We ran HSE on HP3-SiS₂ (P = 1.5 GPa) and found that its theoretical minimum direct energy gap is 4.134 eV and its hole effective mass (harmonic mean over directions) is 1.032 m_e. We ran HISS on LaYAsSb [R3m] and found that its volume per atom is 29.6 Å3/atom. When Mo₄IrRhCo₂ [P4/mmm] is calculated with HSE, the stiffness matrix element C33 is 535.5 GPa, the stiffness matrix element C44 is 181.7 GPa, the Poisson's ratio (Hill) is 0.282, the vL (polycrystal) is 6.458 km/s, the transverse elastic wave velocity in the polycrystal is 3.560 km/s and the θD from elastic constants is 496.3 K. We ran PBEsol+DMFT on Ni₂Co₄Al₃ [P3̄m1] (constrained to the Ti₂Co₄Al₃ lattice) and found that its max. long-lived d moment (PM state) is 0.811 Bohr magnetons, its max. instantaneous d moment is 1.559 Bohr magnetons and its quasiparticle mass renormalization is 2.477. In experiments on CaSO4 (Cmcm), the volume is 12.76 Å³/atom (diffraction). When CaSO₄ [I4₁/a] is calculated with r²SCAN, the volume per atom is 11.4 Å3/atom. As measured, Bi2SeO5 (Aem2) has a volume of 15.91 Å³/atom (293 K, diffraction). When α-Bi₂SeO₅ [Aem2] is calculated with MACE-MPA-0+D3(BJ) (machine-learned potential), the volume per atom is 16.1 Å3/atom. We ran SevenNet-0 (machine-learned potential) on MnMoCo₆Ga₄ [I4/mmm] and found that its enthalpy of formation is -0.24 eV atom⁻¹. In experiments on CdSiAs2 (chalcopyrite, I-42d), the band gap is 1.52 eV (300 K, direct, undoped). We ran HSE on chalcopyrite CdSiAs₂ (+2% strain along [001], no Poisson relaxation) and found that its theoretical bandgap is 1.36 eV.